Simulation summary

compound, space group, theory, atomic volume [Å^3/atom], measured
ZrV2Mn3, No. 123, r2SCAN, 15.3, -
Ca2MgIn, Cmcm, r2SCAN, 30.0, -
YScMg2Ag4, No. 166, r2SCAN, 20.0, -
NpNBr, No. 166, r2SCAN+rVV10, 21.4, -
Pt9InAl2, P4/mmm, r2SCAN, 15.2, -
dibismuth trisulfate, No. 167, r2SCAN, 17.4, -
La3Mg2Co2, No. 12, r2SCAN, 27.1, -
TaW3B4, No. 25, r2SCAN, 10.6, -
C12H8F12I2N2, No. 2, r2SCAN+rVV10, 12.2, "volume 12.85 Å³/atom (90 K, diffraction)"
La5Ir2Au2, Cmce, r2SCAN, 27.3, -
BaThS3, Pnma, r2SCAN+rVV10, 27.1, -
Mg6Au2Al, No. 71, r2SCAN, 20.6, -
Tl2AlCr2Se6, No. 12, r2SCAN, 24.5, -
Pd5Pt5In2, C2/m, r2SCAN, 15.7, -
Ca3Pd3Zn2, No. 63, r2SCAN, 21.1, -
Ca2PdPt2, No. 15, r2SCAN, 20.8, -
LiBaMnH6, No. 187, r2SCAN, 11.2, -
ScNiIr, No. 74, r2SCAN, 14.9, -
Cs3AcNp2Te6, No. 12, r2SCAN+rVV10, 42.6, -
Sc2ZrCu3Al3, Amm2, r2SCAN, 16.5, -
C5H3N3OS, C2/c, r2SCAN+rVV10, 11.7, "volume 12.35 Å³/atom (153 K, diffraction)"
Y2TiPd9, No. 123, r2SCAN, 16.4, -
FeGeOTe, No. 19, r2SCAN, 20.7, -
CsKNp2O7, No. 123, r2SCAN+U, 17.5, -
Ba2Cu5Si4, No. 12, r2SCAN, 19.6, -
RaTc2P2, No. 139, r2SCAN, 21.2, -
CaAgAl4, No. 12, r2SCAN, 20.1, -
Ba2IrGaN, No. 123, r2SCAN+rVV10, 25.5, -
NiAu4Zn3, No. 123, r2SCAN, 15.2, -
Sr3PdBi2, No. 62, r2SCAN+rVV10, 33.0, -
Y2Pd6Ge, No. 164, r2SCAN, 17.8, -
SrAgBiF6, No. 102, r2SCAN, 18.6, -